Simulation summary

Li2BaCaSb2 in P-3m1; HSE06; highest zone-centre vibration of the computed cell 378.4 cm⁻¹
TaRuRhCu in Pmmm; MACE-MPA-0 (machine-learned potential); bulk modulus 266 GPa
MgTi2Mo in P4/mmm; r2SCAN; volume 17.7 Å³/atom
GeSi2 in P-3m1, at 1 GPa; MS1; theoretical band gap 1.03 eV
Ca5Ga in P4/mmm; AM05; volume 35.1 Å³/atom
RuSi in Pnma; r2SCAN; volume 13.4 Å³/atom
Ca3Mg3Ge2O2 in Fmm2; MACE-MPA-0 (machine-learned potential); shear modulus (Hill average) 32.07 GPa; Young's modulus (Hill average) 81.35 GPa; highest zone-centre vibration of the computed cell 347.5 cm⁻¹; Poisson's ratio (Hill average) 0.269; longitudinal speed of sound in a polycrystal 5.564 km/s; transverse speed of sound in a polycrystal 3.130 km/s
ZrPtPb in F-43m; PBEsol; bulk modulus 136 GPa
GaP in P42/mnm; GFN1-xTB (tight binding); volume 23.7 Å³/atom; vs observed: GaP (F-43m): volume = 20.24 Å³/atom (diffraction)
Ca2BiSbO6 in R-3, keeping the Ba2BiSbO6 lattice; PBEsol; lowest optical phonon at the zone centre (negative if imaginary) 84.49 cm⁻¹
MoAs2 in C2/m, +0.8% (001) biaxial strain; r2SCAN (remark: without LO-TO splitting); top optical phonon 295 cm-1
ZrRh2Li in P4/mmm; LDA; density of states within about 0.2 eV of the Fermi level 0.440 states/eV per atom; mean Fermi velocity 5.163 10⁵ m/s
Sr2NiSi3 in Pmm2; PBEsol; lowest optical phonon at the zone centre (negative if imaginary) 99.28 cm⁻¹; electron-phonon coupling constant λ 0.272; electrons' mean free path at 300 K 7.946 nm
SnGe7Si4 in P1; r2SCAN; mean distance from Sn to its 4 nearest neighbours 2.589 Å
Cs3SO4H in P-43m; HSE06; theoretical band gap 3.85 eV
MoRhAl in Imm2, keeping the MoRhCu lattice; WC; density of states within about 0.2 eV of the Fermi level 0.611 states/eV per atom; mean Fermi velocity 4.153 10⁵ m/s